HSE run on scandium aluminum nitride ScAlN₂ (P3m1), (0001)-plane biaxial strain: -1.5% finished: theoretical smallest direct gap = 4.369 eV
HSE run on Pb2SO5 (C2/m), -3% uniaxial strain along [010] finished: theoretical smallest direct gap = 4.486 eV
HSE06@PBE run on BaNCTeCl (P2₁/m), +2.4% (100) biaxial strain, out-of-plane dimension fixed finished: theoretical smallest direct gap = 3.734 eV
HSE06@PBE run on hexagonal Li₃P (P6₃/mmc) finished: theoretical smallest direct gap = 2.873 eV
HSE06@PBE run on tantalum iridium sulfide TaIrS₄ (Pmn2₁) (remark: doubtful: the step to a band edge, which was taken from another method's bands, may not hold here) finished: theoretical smallest direct gap = 1.110 eV
LDA run on magnesium zinc oxide MgZnO₂ (R3̄m), -2.4% (0001) biaxial strain, out-of-plane dimension fixed finished: theoretical smallest direct gap = 3.169 eV; vs measured: MgZnO2 (alloy, P63mc): band gap = 4.5 eV (film)
r²SCAN run on Ga₃AlP₂Sb₂ (Pmm2) finished: theoretical smallest direct gap = 0.503 eV
revPBE run on Mg2Cd3ZnTe6 (C222) finished: theoretical smallest direct gap = 1.385 eV
GW (G₀W₀@PBE) run on hafnium titanium oxide HfTiO₄ (I4₁md), (001)-plane biaxial strain: +0.75% finished: theoretical smallest direct gap = 4.114 eV
GGA-PBEsol run on 2H-CuInO₂ (P6₃/mmc), +2% strain applied along the [0001] axis finished: theoretical smallest direct gap = 0.587 eV
HSE06@PBE run on galena (PbS), (001)-plane biaxial strain: -0.5% finished: theoretical smallest direct gap = 0.821 eV; vs measured: unstrained PbS (rocksalt, Fm-3m): smallest direct gap = 0.41 eV (300 K)
GGA-PBE run on SnBiSbTe₄, 2D form finished: theoretical smallest direct gap = 0.801 eV
GW (G₀W₀@PBEsol) run on α-NaBH4 (F-43m) finished: theoretical smallest direct gap = 9.637 eV
r2SCAN+rVV10 run on SnMgSTe (R3m) finished: theoretical smallest direct gap = 1.089 eV
PBE0@PBE run on InGaAl2S6 (P-3m1) finished: theoretical smallest direct gap = 2.646 eV
GGA-PBE run on α-Si3N4 (P31c), +0.5% biaxial strain in the (0001) plane finished: theoretical smallest direct gap = 4.621 eV; vs measured: unstrained Si3N4 (P31c): optical gap = 5.6 eV (powder, diffuse reflectance edge)
HSE run on hafnium selenide HfSe₂, 2D form finished: theoretical smallest direct gap = 2.243 eV
PW91 run on barium calcium tungsten oxide Ba₂CaWO₆ (I4/m) finished: theoretical smallest direct gap = 2.964 eV; vs measured: band gap = 3.6 eV (powder, diffuse reflectance)
GW (G₀W₀@PBE) run on ScCu2GaO4 (P-3m1) finished: theoretical smallest direct gap = 2.862 eV
GGA-PBEsol run on Zn₄SSeTe₂ (Amm2) finished: theoretical smallest direct gap = 0.566 eV
LDA run on gallium aluminum oxide GaAl₃O₆ (Pm) finished: theoretical smallest direct gap = 2.846 eV; vs measured: GaAl3O6 (alloy, R-3c): band gap = 7.88 eV (film, XPS energy-loss onset)
r²SCAN run on Al₂TeSe (P3m1) finished: theoretical smallest direct gap = 1.909 eV
GW (G₀W₀@PBE) run on AuBr (P42/ncm) finished: theoretical smallest direct gap = 2.544 eV
PBE0@PBE run on Cd₂Mg₆S₅Se₃ (P3m1), (0001)-plane biaxial strain: +1.5% finished: theoretical smallest direct gap = 3.048 eV
GW (G₀W₀@PBE) run on hafnium zirconium oxide HfZrO₄ (I4̄m2), constrained to the HfTiO₄ lattice finished: theoretical smallest direct gap = 6.273 eV
optB88-vdW run on MoSeTe (P6̄m2), under +4.5% shear between [112̄0] and [0001] finished: theoretical smallest direct gap = 0.339 eV
PBE0@PBE run on gallium selenide GaSe, 2D form, +1.6% equibiaxial in-plane strain finished: theoretical smallest direct gap = 3.343 eV
revTPSS run on Mg2Cd3Te5 (R3m) finished: theoretical smallest direct gap = 1.367 eV; vs measured: Cd0.6Mg0.4Te (alloy, F-43m): band gap = 2.35 eV (film, 5 K)
optB88-vdW run on lead zirconium tin oxide Pb₂ZrSnO₆ (Pmm2), (001)-plane biaxial strain: -1% finished: theoretical smallest direct gap = 2.294 eV
PBE0@PBE run on LiNbO2 (P63/mmc), +3% biaxial strain in the (0001) plane, other dimensions held finished: theoretical smallest direct gap = 2.904 eV
PBE0@PBE run on Ga₄TeSe₃ (P3m1), -3% (0001) biaxial strain, out-of-plane dimension fixed finished: theoretical smallest direct gap = 2.136 eV
HSEsol run on Ga2AlP3 (P3m1) finished: theoretical smallest direct gap = 2.621 eV